DFT results

DFT-LDA run on WRhCoCu in F-43m, on the lattice of NbRhCoCu finished: net magnetization = 0.00 Bohr magnetons per atom
r2SCAN meta-GGA run on Fe9Mo3Co2 in Amm2, at 10 GPa (remark: doubtful) finished: net magnetization = 1.77 Bohr magnetons per atom
r2SCAN meta-GGA run on UCuP2 in I4/mmm, +4.5% biaxial strain in the (001) plane finished: net magnetization = 0.46 Bohr magnetons per atom [experiment: unstrained UCuP2 (I4/mmm): saturation moment per atom = 0.245 μB (single crystal, magnetisation)]
DFT-LDA run on Cr3Pt5 in P4/mmm, on the lattice of V3Pt5 finished: net magnetization = 0.07 Bohr magnetons per atom
r2SCAN meta-GGA run on SrCaIrGaO6 in Cm, -2% uniaxial strain along [001] finished: net magnetization = 0.20 Bohr magnetons per atom
r2SCAN meta-GGA run on Co2Fe2Ni3 in Cm finished: net magnetization = 1.64 Bohr magnetons per atom
r2SCAN meta-GGA run on Hf2TiIrO8 in C2/m, -4.5% biaxial strain in the (001) plane finished: net magnetization = 0.08 Bohr magnetons per atom
SOGGA run on Fe12NiPd3 in Pm-3m, on the lattice of Fe12Co3Ni finished: net magnetization = 2.03 Bohr magnetons per atom